DFT results

Compound & Symmetry & Case & measured & Theory & Remark & Result \\
\hline
(110)-oriented FeNi$_{5}$ surface & #123 & thickness t = 10.4 Å & - & HSEsol & doubtful: the run may have ended in a false, metastable or unconverged electronic or spin state & largest spin moment on one atom 3.405 μB \\
CuAsF$_{5}$ & #15 & sulfur substituting for fluorine (next to 1 As), on 1 of 20 sublattice sites & - & r2SCAN+D3(BJ) & not the ground state & largest spin moment on one atom 0.790 μB \\
HfTiVS$_{4}$Te$_{2}$ & #8 & - & - & HSE06+D3(BJ) & - & largest spin moment on one atom 1.793 μB \\
MnCl$_{4}$ & #15 & - & - & MGGAC & - & largest spin moment on one atom 2.963 μB \\
(100)-oriented MnBiS$_{2}$Br surface & #12 & thickness t = 12.5 Å & - & LDA & not the ground state & largest spin moment on one atom 4.529 μB \\
NiGeO3 & R-3 & (11-20) surface, 7.4 Å film & - & HSE06 & - & largest spin moment on one atom 1.746 μB \\
MgCu$_{2}$O$_{3}$ & #59 & iridium substituting for magnesium, on 1 of 8 sublattice sites & - & PBEsol & - & largest spin moment on one atom 0.242 μB \\
(110)-oriented TiMnCoGe surface & #216 & thickness t = 6.1 Å & - & optPBE-vdW & - & largest spin moment on one atom 2.590 μB \\
(100)-oriented Mn$_{2}$Fe$_{3}$ surface & #12 & thickness t = 17.2 Å & - & PBEsol & doubtful & largest spin moment on one atom 2.647 μB \\
(001)-oriented Cd$_{2}$CuP$_{2}$O$_{8}$ surface & #2 & thickness t = 6.5 Å & - & TM & - & largest spin moment on one atom 0.644 μB \\
FeTeO3F & P21/c & (001) surface, 18.5 Å film & - & PBEsol & not the ground state & largest spin moment on one atom 3.856 μB \\
(100)-oriented Cs$_{2}$MnF$_{2}$Cl$_{4}$ surface & #139 & thickness t = 13.8 Å & - & r2SCAN & - & largest spin moment on one atom 2.677 μB \\
AgNiO2 & - & (100) film, about 10 Å thick (on the ordered crystal's own axes), with S for the outermost O & - & r2SCAN & - & largest spin moment on one atom 0.837 μB \\
Cs$_{2}$NaFeCl$_{6}$ double perovskite & - & - & ordered moment 3.4 μB (for Fe, 1.5 K, neutron powder diffraction) & mBEEF & - & largest spin moment on one atom 4.042 μB \\
NiAl2O4 & Fd-3m & - & - & HSE06 & - & largest spin moment on one atom 1.718 μB \\
LaCrCl$_{3}$F$_{3}$ & #42 & - & - & optB86b-vdW+U+SOC & - & largest spin moment on one atom 2.986 μB; largest orbital moment on one atom, in size 0.040 μB \\
La$_{2}$NiGaO$_{6}$ & #12 & neutral oxygen-site vacancy (site 1 of 2), supercell of 40 atoms & - & PBEsol & - & largest spin moment on one atom 1.019 μB \\
Ba$_{3}$HfTiMnO$_{9}$ & #156 & - & - & PBEsol+SOC & - & largest spin moment on one atom 2.632 μB; largest orbital moment on one atom, in size 0.025 μB; energy of mixing from Ba3Hf2MnO9 and Ba3Ti2MnO9 in the P-3m1 structure 0.865 meV/atom \\
Ti$_{2}$Cl$_{3}$I$_{3}$ & #38 & - & - & r2SCAN+rVV10 & doubtful: the cell's symmetry or starting geometry may have kept it from a lower structure & largest spin moment on one atom 0.003 μB \\
(110)-oriented Rb$_{2}$VF$_{2}$Cl$_{4}$ surface & #12 & thickness t = 5.6 Å & - & HSEsol & - & largest spin moment on one atom 0.813 μB \\
Cs6Tl3Ti3Br17Cl & I4mm & - & - & PBEsol & - & largest spin moment on one atom 0.877 μB \\
(110)-oriented K$_{3}$ReH$_{6}$ surface & #225 & thickness t = 6.0 Å & - & HSE06 & - & largest spin moment on one atom 0.556 μB \\
(010)-oriented Rb$_{2}$TiF$_{5}$ surface & #71 & thickness t = 15.8 Å & - & HSE06 & - & largest spin moment on one atom 0.787 μB \\
GdLa2O3 & P-3m1 & (10-10) surface, 12.2 Å film & - & PBEsol & doubtful: the result may have an error that comes from the set-up or the analysis & largest spin moment on one atom 6.805 μB \\
NdTeCl & - & (001)-oriented slab, slab thickness of about 8 Å & - & PBEsol+SOC & - & largest spin moment on one atom 2.994 μB; largest orbital moment on one atom, in size 1.938 μB \\
(110)-oriented B2 UAs surface & - & thickness t = 7.3 Å & - & HSEsol & doubtful: the result may have an error that comes from the set-up or the analysis & largest spin moment on one atom 2.558 μB \\
Ta2O5 & Cmmm & C substituting for O (site 1 of 3), 1 in 20 & - & r2SCAN & doubtful & largest spin moment on one atom 1.086 μB \\
AgCuHgSnTe$_{4}$ & #82 & neutral tin-site vacancy, supercell of 32 atoms & - & HSEsol & - & largest spin moment on one atom 0.225 μB \\
CsNiBr3 & P63/mmc & - & - & GAM & - & largest spin moment on one atom 1.328 μB \\
FeSbTe & #62 & - & - & HSE06 & not the ground state; doubtful: it relaxed to a cell whose proportions differ from the given one's by over 8% & largest spin moment on one atom 2.958 μB \\
La2FeCoO6 & R-3 & - & - & PBEsol+SOC & - & largest spin moment on one atom 3.556 μB; largest orbital moment on one atom, in size 0.052 μB \\
Rb$_{2}$OsF$_{2}$Cl$_{4}$ & #12 & - & - & PBEsol & - & largest spin moment on one atom 1.056 μB \\